Simulation summary

Y₃Si₂Br (P3̄m1, no. 164) (keeping the Y₃Si₂I lattice) was studied in PBEsol, where its computed energy gap equals 0.0 eV. Ni₃Pd₂PtSi₃ (Pm, no. 6) ((001) biaxial strain, ε = +1%) was studied in optB88-vdW, where its volume equals 13 Å³/atom. Within r2SCAN+D3(BJ), AlCdS₂Cl (P2/m, no. 10) is found to have a me* of 0.29 m_0. Mn₂CuAuAs₂ (P4̄m2, no. 115) was studied in PBE, where its a equals 3.611 Å, its lattice parameter c equals 7.497 Å, its calculated density equals 8.837 g/cc and its mean nearest-neighbour distance equals 2.572 Å. Within WC, NaRbSe (Cmcm, no. 63) is found to have a volume of 33 Å³/atom. Within PBE, matlockite-type SrFBr (P4/nmm) (-3% uniaxial strain along [110]) is found to have a static dielectric constant of 9. Within PBE, NiPtSi₂ (Pmn2₁, no. 31) is found to have a volume of 14 Å³/atom. SbI₃Cl₈ (P1̄, no. 2) (uniaxial strain ε = +1% along [100]) was studied in PBE+D3, where its volume equals 33 Å³/atom. In the lab, unstrained SbI3Cl8 (P-1) shows a volume of 31.29 Å³/atom (diffraction). Nb₂TiN₃ (I4/mmm, no. 139) was studied in LDA, where its mean density of states in a window of roughly ±0.2 eV centred on EF equals 0.471 states/eV per atom. Within PBEsol, FeMnPdNi (Pmmm) is found to have a net spin moment of 1.9 μB per atom. Within LDA (VWN), YLaNa₂O₄ (C2/m, no. 12) is found to have a me* of 0.45 m_0. L12 MnNi₃ was studied in MS2, where its mean density of states in a window of roughly ±0.2 eV centred on EF equals 0.474 states/eV per atom, its mean magnitude of the group velocity on the Fermi surface equals 4.552 10⁵ m/s, its electron spin polarization in an energy window around EF equals 13.66 % and its max. atomic spin moment ms equals 3.455 μ_B. Measurements on it find an ordered moment of 3.2 μB (for Mn, ordered alloy).